Computed values

Calculations on BaSrTe2 [P4/mmm] with M06 yield a calculated minimum vertical band gap of 3.037 eV.

Calculations on LiAgGa2S4 [I-42m, tetragonal] with r²SCAN yield a calculated minimum vertical band gap of 1.934 eV.

Calculations on ordered In0.5Al0.5P0.5As0.5 [Pmm2, orthorhombic] (-0.75% uniaxial strain along [001]) with GW (G₀W₀@HSE06) yield a calculated minimum vertical band gap of 1.910 eV.

With PBEsol, we obtain for SrSn4Se5 [Immm, orthorhombic] (remark: doubtful: the gap is so narrow that the bands may be crossed or inverted) a calculated minimum vertical band gap of 0.160 eV.

With HSE06, we obtain for ordered In0.25Ga0.5Al0.25Sb0.5As0.5 [Cm, monoclinic] (-3% uniaxial strain along [001]) a calculated minimum vertical band gap of 0.829 eV, an elastic strain energy of 7.288 meV atom⁻¹ and a uniaxial stress σ (positive in tension) of -2.822 GPa.

In the lab, KSrCO3F (P-6m2) shows an optical gap of 6.36 eV (single crystal, UV transmission cut-off wavelength). Calculations on KSrCO3F [P-6m2, hexagonal] with GW (G₀W₀@PBE) yield a calculated minimum vertical band gap of 6.758 eV.

Calculations on GaAl2P3 [P3m1, trigonal] (-3.6% biaxial strain in the (0001) plane, other dimensions held) with DD-RSH-CAM yield a calculated minimum vertical band gap of 3.417 eV.

Calculations on YInOSe2 [Aem2, orthorhombic] (on the lattice of LaInOSe2) with PBEsol yield a calculated minimum vertical band gap of 0.861 eV.

With MGGAC, we obtain for ordered Mg0.6Zn0.4O [C2/m, monoclinic] (-1.5% biaxial strain in the (010) plane) a calculated minimum vertical band gap of 4.142 eV.

With DSH, we obtain for BiSbS3 [Pmn21, orthorhombic] a calculated minimum vertical band gap of 1.921 eV.

With r2SCAN+D3(BJ), we obtain for KCaAs [P4/nmm, tetragonal] a calculated minimum vertical band gap of 2.048 eV.

As measured, AgGaSe2 (I-42d) has a band gap of 1.83 eV (chalcopyrite, 300 K). With WC, we obtain for chalcopyrite AgGaSe2 [I-42d, tetragonal] a calculated minimum vertical band gap of 0.225 eV.

In experiments on unstrained CaMoO4 (I41/a), the band gap is 4.76 eV (single crystal, optical absorption edge). With r2SCANh, we obtain for scheelite-type CaMoO4 (+1% biaxial strain in the (110) plane) a calculated minimum vertical band gap of 4.802 eV.

Calculations on Sc2CS [R3m, rhombohedral] with HSE06 yield a calculated minimum vertical band gap of 1.386 eV.

Calculations on AuGaSe2 [I-42d, tetragonal] with HSE06 yield a calculated minimum vertical band gap of 0.277 eV.

Calculations on In2Al3As5 [I-4m2] (at 4 GPa) with r2SCANh yield a calculated minimum vertical band gap of 2.151 eV.

With PBEsol, we obtain for LiGaSSe [I212121] (-2% biaxial strain in the (010) plane) a calculated minimum vertical band gap of 2.570 eV.

Calculations on ordered Cs0.5K0.5CdAs0.25P0.75 [Cm, monoclinic] (at 1 GPa) with CAM-B3LYP yield a calculated minimum vertical band gap of 3.213 eV.

With r²SCAN, we obtain for Cs4AuCuAs2 [C2/m, monoclinic] (-1.5% uniaxial strain along [100]) a calculated minimum vertical band gap of 1.353 eV.

With M06-2X, we obtain for BaSr2Tl3S3Cl3 [Cm, monoclinic] a calculated minimum vertical band gap of 5.387 eV.

With TASK, we obtain for ordered Rb0.5Li0.5GaS2 [I-4, tetragonal] a calculated minimum vertical band gap of 3.960 eV.

With r²SCAN, we obtain for LiScAuGa [F-43m, cubic] (on the lattice of LiScAuAl) a calculated minimum vertical band gap of 1.254 eV.

With SCAN, we obtain for CuCdGaS3 [Cm, monoclinic] a calculated minimum vertical band gap of 0.497 eV.

With r²SCAN, we obtain for CdMgSSe [P-4m2] a calculated minimum vertical band gap of 2.249 eV.